{"formula": "KTiS2", "sg": "R-3m", "xc": "DFT-PBE", "a [angstrom]": 3.659, "lattice parameter c [angstrom]": 21.89, "D_calc [g/cm³]": 2.965, "average nearest-neighbor distance [angstrom]": 2.666}
{"formula": "WMoSe4", "case": "sheet", "xc": "DFT-PBE", "a [angstrom]": 3.319, "cell length b [angstrom]": 5.749, "average nearest-neighbor distance [angstrom]": 2.543, "separation of the outermost nuclei along the surface normal [angstrom]": 3.349, "shortest W–X distance (X in the first shell) [angstrom]": 2.541, "longest W–neighbour distance in the first coordination sphere [angstrom]": 2.546}
{"formula": "NbVO4", "sg": "Cmmm, No. 65", "case": "no spin", "xc": "DFT-PBEsol", "a [angstrom]": 6.635, "cell length b [angstrom]": 6.715, "lattice parameter c [angstrom]": 2.857, "D_calc [g/cm³]": 5.423, "average nearest-neighbor distance [angstrom]": 1.944}
{"formula": "MgSc2Ga2", "sg": "P4/mbm", "case": "+1.5% biaxial strain in the (001) plane", "xc": "DFT (r2SCAN)", "a [angstrom]": 7.297, "lattice parameter c [angstrom]": 3.768, "D_calc [g/cm³]": 4.199, "average nearest-neighbor distance [angstrom]": 2.715, "shortest Ga–X distance (X in the first shell) [angstrom]": 2.534, "longest Ga–neighbour distance in the first coordination sphere [angstrom]": 2.904, "experimental value": "unstrained MgSc2Ga2 (P4/mbm): a = 7.158, c = 3.917 Å (293 K, diffraction)"}
{"formula": "Zn3BeS3Se", "sg": "R3m, No. 160", "xc": "DFT-PBEsol", "a [angstrom]": 3.751, "lattice parameter c [angstrom]": 36.92, "D_calc [g/cm³]": 4.212, "average nearest-neighbor distance [angstrom]": 2.250}
{"formula": "ZrS2", "case": "two-dimensional (2D) nanosheet", "xc": "DFT-PBEsol", "a [angstrom]": 3.633, "average nearest-neighbor distance [angstrom]": 2.550, "separation of the outermost nuclei along the surface normal [angstrom]": 2.899, "shortest S–X distance (X in the first shell) [angstrom]": 2.550, "longest S–neighbour distance in the first coordination sphere [angstrom]": 2.550}
{"formula": "Al2AgCo", "sg": "P4/mmm, No. 123", "case": "at 6 GPa", "xc": "DFT-PBEsol", "a [angstrom]": 2.823, "lattice parameter c [angstrom]": 6.561, "D_calc [g/cm³]": 7.010, "average nearest-neighbor distance [angstrom]": 2.509, "⟨dNN⟩ (Ag site, 8-fold coordination) [angstrom]": 2.757}
{"formula": "GaAuSe2", "sg": "P4/nmm, No. 129", "xc": "PBE+D3(BJ)", "a [angstrom]": 3.824, "lattice parameter c [angstrom]": 10.93, "D_calc [g/cm³]": 8.823, "average nearest-neighbor distance [angstrom]": 2.648}
{"formula": "AlB5As6", "sg": "Amm2, No. 38", "case": "at 2 GPa", "xc": "PBE+D3(BJ)", "a [angstrom]": 6.653, "cell length b [angstrom]": 3.441, "lattice parameter c [angstrom]": 18.29, "D_calc [g/cm³]": 4.208, "average nearest-neighbor distance [angstrom]": 1.974, "shortest As–X distance (X in the first shell) [angstrom]": 1.879}
{"formula": "SiO2", "sg": "Ima2", "xc": "DFT-PBEsol", "remark": "doubtful", "a [angstrom]": 9.864, "cell length b [angstrom]": 8.614}
{"formula": "La2PbHfO6", "sg": "R-3", "case": "at 3 GPa", "xc": "DFT (r2SCAN)", "a [angstrom]": 6.141, "lattice parameter c [angstrom]": 14.42, "D_calc [g/cm³]": 8.036, "average nearest-neighbor distance [angstrom]": 2.171, "shortest O–X distance (X in the first shell) [angstrom]": 2.077, "longest O–neighbour distance in the first coordination sphere [angstrom]": 2.077}
{"formula": "AlB2-type NbB2", "sg": "P6/mmm, No. 191", "xc": "DFT-PBEsol", "a [angstrom]": 3.095, "lattice parameter c [angstrom]": 3.283, "D_calc [g/cm³]": 6.986, "average nearest-neighbor distance [angstrom]": 2.000, "experimental value": "a = 3.089, c = 3.3 Å (ε, AlB2 type), density 7000 kg/m³ (hexagonal)"}
{"formula": "Cr3Ni9Al4", "sg": "P4/mmm", "xc": "DFT-PBE", "a [angstrom]": 5.459, "lattice parameter c [angstrom]": 6.390}
{"formula": "MnNi3K2F12", "sg": "R-3m, No. 166", "xc": "PBE+U", "a [angstrom]": 7.192, "lattice parameter c [angstrom]": 18.29}
{"formula": "TaWTiC3", "sg": "P3m1, No. 156", "xc": "DFT-PBEsol", "a [angstrom]": 3.085, "lattice parameter c [angstrom]": 7.552, "D_calc [g/cm³]": 11.97, "average nearest-neighbor distance [angstrom]": 2.173}
{"formula": "TiHf3N2", "sg": "Amm2, No. 38", "case": "-1.2% uniaxial strain along [001]", "xc": "DFT-PBEsol", "a [angstrom]": 3.182, "cell length b [angstrom]": 7.517, "lattice parameter c [angstrom]": 7.134, "D_calc [g/cm³]": 11.90, "average nearest-neighbor distance [angstrom]": 2.137, "shortest N–X distance (X in the first shell) [angstrom]": 2.072}
{"formula": "AlCuO2", "sg": "I-42d, No. 122", "case": "+2.4% biaxial strain in the (001) plane", "xc": "DFT-PBEsol", "a [angstrom]": 4.622, "lattice parameter c [angstrom]": 8.256, "D_calc [g/cm³]": 4.614, "average nearest-neighbor distance [angstrom]": 1.862, "shortest O–X distance (X in the first shell) [angstrom]": 1.778, "longest O–neighbour distance in the first coordination sphere [angstrom]": 1.778, "experimental value": "unstrained AlCuO2 (delafossite, R-3m): density 5.06 g/cm³"}
{"formula": "MoW3O12", "sg": "Pmm2, No. 25", "case": "+1.6% uniaxial strain along [010]", "xc": "DFT-PBE", "a [angstrom]": 5.306, "cell length b [angstrom]": 10.87, "lattice parameter c [angstrom]": 4.002, "D_calc [g/cm³]": 6.038, "average nearest-neighbor distance [angstrom]": 1.836, "shortest O–X distance (X in the first shell) [angstrom]": 1.719}
{"formula": "NiWSi", "sg": "Amm2, No. 38", "xc": "DFT-PBEsol", "a [angstrom]": 7.599, "cell length b [angstrom]": 4.798, "lattice parameter c [angstrom]": 8.018, "D_calc [g/cm³]": 12.30, "average nearest-neighbor distance [angstrom]": 2.412, "shortest Ni–X distance (X in the first shell) [angstrom]": 2.243}
{"formula": "Ta3VN4O4", "sg": "Cm", "case": "+1.5% uniaxial strain along [010]", "xc": "DFT (r2SCAN)", "a [angstrom]": 12.78, "cell length b [angstrom]": 3.914, "lattice parameter c [angstrom]": 6.567, "D_calc [g/cm³]": 7.551, "average nearest-neighbor distance [angstrom]": 1.899, "shortest Ta–X distance (X in the first shell) [angstrom]": 1.867}
{"formula": "Zn5Ca4EuGe5", "sg": "P3m1, No. 156", "xc": "PBE+U", "a [angstrom]": 4.269, "lattice parameter c [angstrom]": 21.77}
{"formula": "Ca2NI", "sg": "R-3m, No. 166", "case": "-3% uniaxial strain along [11-20]", "xc": "DFT-PBEsol", "a [angstrom]": 3.753, "lattice parameter c [angstrom]": 21.73, "D_calc [g/cm³]": 4.239, "average nearest-neighbor distance [angstrom]": 2.634, "shortest Ca–X distance (X in the first shell) [angstrom]": 2.433, "longest Ca–neighbour distance in the first coordination sphere [angstrom]": 2.506, "experimental value": "unstrained Ca2NI (R-3m): a = 3.809, c = 21.795 Å"}
{"formula": "1T'-MoTe2", "case": "-2.4% biaxial strain in the (001) plane", "xc": "PBE+D3(BJ)", "a [angstrom]": 6.183, "cell length b [angstrom]": 3.387, "lattice parameter c [angstrom]": 13.79, "D_calc [g/cm³]": 8.096, "average nearest-neighbor distance [angstrom]": 2.723, "shortest Te–X distance (X in the first shell) [angstrom]": 2.695, "experimental value": "MoTe2 (1T' monoclinic, P21/m): a = 6.328, b = 3.477 Å (300 K, monoclinic setting, neutron powder diffraction, on the paper's own axes); unstrained MoTe2 (β, monoclinic, P21/m): density 7.67 g/cm³"}
{"formula": "CaBa4O5", "sg": "I4/mmm, No. 139", "xc": "DFT-PBE", "a [angstrom]": 3.892, "lattice parameter c [angstrom]": 27.51, "D_calc [g/cm³]": 5.336, "average nearest-neighbor distance [angstrom]": 2.571, "shortest Ba–X distance (X in the first shell) [angstrom]": 2.556, "longest Ba–neighbour distance in the first coordination sphere [angstrom]": 3.086}